Crystal & Space group & Case & Functional & Result & experiment \\
\hline
AgCuZnSiTe4(101) & I-4 & - & r2SCAN+rVV10 & surface energy 0.47 J m-2 & - \\
cubic BaFeO3 & Pm-3m & wavelength: 633, thickness: 10 & r2SCAN+U, from the optical spectrum & intraband plasma frequency 3.13 eV & - \\
V2WO6 & P42/mnm & - & r2SCAN+U & bulk modulus K 226 GPa & - \\
Ho3SiS2 & Immm & - & DFT (r2SCAN) & mass density 7.39 g/cc; energy above the lowest-energy combination of other phases -4 meV per atom; Fermi-level density of states 0.25 per eV per atom & - \\
CrP (chromium phosphide) & Pnma & - & DFT (r2SCAN) & volume 13.9 Å^3/atom & volume 12.47 Å³/atom (diffraction) \\
HfS & P4/nmm & - & r2SCAN, with independent particles & imaginary refractive index k of the film at 365 nm 2.09; n_film(365 nm) 2.36 & - \\
LiCaNi2P2 & P-3m1 & - & r2SCAN+rVV10, for its lowest face & specific surface energy 1.08 J m-2; work function Φ 3.90 eV & - \\
ZrGe4O10 & P-1 & - & DFT (r2SCAN) & modulus of rigidity 129 GPa; elastic modulus 327 GPa & - \\